1. Hf2ZrTiO8 [Imm2]: GLLB-SC calculated smallest valence-to-conduction band gap at the same k-point 4.933 eV
2. Pd3Se2 [R32], under 5 GPa pressure: HSE06 hybrid DFT calculated bandgap 0.0 eV
3. Hg3ZnSe3Te [Pm]: Stillinger-Weber (force field) average volume per atom 28 Å³/atom
4. TaNb2Au6Ga3 [Cmmm]: DFT (PBEsol) density of states within about 0.4 eV of the Fermi energy 0.507 states/eV per atom
5. Sn2NiF6 [P-3]: r²SCAN+rVV10 electron effective mass m* 2.10 m0
6. Na2YBiTe3Se [Pm]: DFT (PBEsol) calculated bandgap 1.5 eV
7. cubic zirconium trialuminide, under 6 GPa pressure: DFT (PBEsol) average volume per atom 16 Å³/atom [lab value: ZrAl3 (I4/mmm) at ambient pressure: volume = 17.26 Å³/atom (diffraction)]
8. Ba2MgS2Br2 [I4/mmm]: HSE06 hybrid DFT average volume per atom 29 Å³/atom
9. Sn2PbSi [P3m1], in the unit cell of Sn2GeSi: HSE06 hybrid DFT (remark: without LO-TO splitting) highest Γ-point phonon frequency 485 cm^-1
10. Co2Ga3 [P-3m1]: HSE06 hybrid DFT formation energy 0.0 eV/atom
11. Cr4Te5Se3 [R3]: r2SCAN meta-GGA average volume per atom 23 Å³/atom
12. Ti2S [P63/mmc], in the unit cell of Hf2S: DFT-LDA density of states within about 0.2 eV of the Fermi energy 0.940 states/eV per atom